Computed values

Mg4Y2C3Se (P2_1/m)
functional: r2SCAN meta-GGA
heat of formation: -0.5 eV/atom

Ir6Ge (I4/mmm)
functional: r2SCAN meta-GGA
heat of formation: 0.2 eV/atom

HfZnO3 (Pca2_1)
functional: r2SCAN meta-GGA
heat of formation: -2.9 eV/atom

cattierite (cobalt disulfide)
functional: r2SCAN meta-GGA
heat of formation: -0.5 eV/atom
observed: formation enthalpy = -153 kJ/mol

NiTiGeO5 (Cc)
functional: r²SCAN+U
heat of formation: -2.2 eV/atom

HfInYTe5 (P1)
functional: r²SCAN+rVV10
heat of formation: -1.0 eV/atom

lanthanum tantalum oxynitride (I2_12_12_1)
functional: r²SCAN+rVV10
heat of formation: -2.3 eV/atom

Al3BaGe (I4mm)
functional: r2SCAN meta-GGA
heat of formation: -0.3 eV/atom

Ga2SiN3 (C2/m)
functional: r2SCAN meta-GGA
heat of formation: -0.7 eV/atom

AuKTe (P6_3/mmc)
functional: optB86b-vdW
heat of formation: -0.7 eV/atom

nickel ferrite (C2/m)
functional: r²SCAN+U
heat of formation: -1.6 eV/atom
observed: NiFe2O4 (trevorite, Fd-3m): formation enthalpy = -258.1 kcal/mol

LiRbCl2 (Cmcm)
functional: PBE0
heat of formation: -2.0 eV/atom

Ir5SrGe3 (Cmcm)
functional: r2SCAN meta-GGA
heat of formation: -0.4 eV/atom

NdCaNaF6 (P3)
functional: r²SCAN0
heat of formation: -4.2 eV/atom

monoclinic WO2 (P21/c)
functional: r²SCAN+U
heat of formation: -2.0 eV/atom
observed: formation enthalpy = -589.5 kJ/mol (monoclinic, 298 K)

ZnCo2B (P-6m2)
functional: r2SCAN meta-GGA
heat of formation: 0.0 eV/atom